First-principles data

Crystal; Symmetry; Case; lab value; Functional; Remark; Result
CoAuSn2; P-3m1, no. 164; iron-for-cobalt substitution (FeCo), 1/9 substitution; -; r2SCAN+rVV10; -; "DOS within ~0.4 eV of EF 0.544 states/eV per atom; electron spin polarization in an energy window around EF 0.45 %; highest spin magnetic moment among all atomic sites 2.531 μ_B"
Sc2VAlO6; R3, no. 146; manganese-for-vanadium substitution (Mn(V)), 1/4 substitution; -; DFT-r2SCAN; -; "unit-cell edge length a 5.134 Å; lattice constant c 13.63 Å; mean distance between the dopant and its 6 nearest neighbours 2.119 Å; change in cell volume per atom 0.560 %"
MgZr3Ir2NiAlGa; Pm, no. 6; -; -; DFT-r2SCAN; -; mean atomic volume 17.2 Å³ per atom
Ta4Cu3; P6/mmm, no. 191; neutral copper-on-tantalum antisite defect (CuTa) (14-fold site), copper-rich, 28 atoms/cell; -; optB88-vdW; doubtful: it includes the strain energy of another functional's geometry; energy of formation 0.79 eV
BaZnAlSi2; I-4m2, no. 119; cobalt-for-silicon substitution (CoSi), with 25% cobalt; -; DFT-HSE06; -; DOS within ~0.4 eV of EF 0.304 states/eV per atom
NaIBr2(11-20); P63/mmc, no. 194; 6.9 Å slab; -; DFT-r2SCAN; -; ionisation energy 6.12 eV
Hf5PtZn4(101); P4/mmm, no. 123; 9.7 Å slab; -; DFT-PBEsol; -; electron work function 4.21 eV
PtPdSe4; C2/m, no. 12; 2D slab, 2-layer; -; optB86b-vdW; -; DOS within ~0.2 eV of EF 0.277 states/eV per atom
Sr2Rh4AgSn3; P-4m2, no. 115; neutral tin vacancy (VSn) (4-fold site), 30-atom host supercell; -; DFT-r2SCAN; -; "avg. 1NN radial relaxation around the defect (+ outward, − inward) 0.136 Å; maximum displacement of a host atom from its unrelaxed position 0.143 Å"
FrCuO2(100); Cmcm, no. 63; 13.7 Å slab; -; DFT-HSE06; -; computed direct gap Eg,dir 3.125 eV
LaRhGa3; I4mm; (100) surface, 6.4 Å film; -; DFT-HSE06; -; electron work function 3.90 eV
ordered Ga0.875Al0.125Te0.5Se0.5; P3m1, no. 156; neutral gallium vacancy (VGa) (site 6 of 7), 48-atom host supercell, chemical potentials taken from the elemental phases; -; rVV10; doubtful: a label or description may not fit the structure that was computed; energy of formation 1.57 eV
omega-tungsten diboride; -; -; -; DFT-r2SCAN; -; DOS within ~0.4 eV of EF 0.249 states/eV per atom
Bi2Se2Te; Cm, no. 8; -; Bi2Se2Te (alloy, R-3m): band gap = 0.25 eV (ARPES at 10-80 K); vdW-DF2; -; computed electronic band gap 0.45 eV
CaMgSn; P4/nmm, no. 129; arsenic-for-tin substitution (AsSn), 1/8 substitution; -; DFT-HSE06; -; computed occupied-unoccupied gap 0.000 eV
Ba2Au5Ge3; P-4m2, no. 115; neutral gold-on-germanium antisite defect (AuGe) (4-fold site), 30-atom host supercell; -; DFT-r2SCAN; -; DOS within ~0.4 eV of EF 0.339 states/eV per atom
MoZr3O8; C222, no. 21; -; -; DFT-PBEsol; -; computed electronic band gap 0.00 eV
ordered Mg0.5Cd1.5SnO3; Pm, no. 6; neutral cadmium-on-tin antisite defect (CdSn) (site 2 of 2), 24-atom host supercell, chemical potentials taken from the elemental phases; -; rVV10; doubtful: it relaxed to a cell whose proportions differ from the given one's by over 8%; energy of formation 1.32 eV
LaPTe; -; thin (010)-oriented layer, roughly 8 angstroms thick, using the ordered phase's crystallographic axes, outermost tellurium atoms replaced by sulfur; -; HISS+SOC; -; computed direct gap Eg,dir 0.413 eV
ordered Ta0.5Nb0.5P2; P-1, no. 2; -; -; SCAN+rVV10; doubtful: it includes the strain energy of another functional's geometry; NbP2–TaP2 mixing energy (C2/m endmembers as reference) -0.664 meV atom⁻¹
NbSe2Cl2; P-1, no. 2; molybdenum-for-niobium substitution (MoNb), 1/6 substitution; -; MS0; -; "total spin moment per cell 0.998 μ_B; highest spin magnetic moment among all atomic sites 0.958 μ_B"
ordered CuInSe1.75S0.25; Imm2, no. 44; -; -; DFT-r2SCAN; -; "optical absorption threshold at 10 per micron 1.559 eV; spectral reflectance at 589 nm 27.23 %; refractive index at 589 nm 2.888; extinction coefficient at 589 nm 0.870; refractive index at 193 nm 1.854; extinction coefficient at 193 nm 1.701"
YRh4Si2; P42/mnm; As substituting for Si, 1 in 8; -; DFT-HSE06; -; energy of substitution 0.36 eV
FrPbBi(010); Imm2, no. 44; 10.8 Å slab; -; DFT-HSE06; -; surface energy γ 0.14 J m⁻²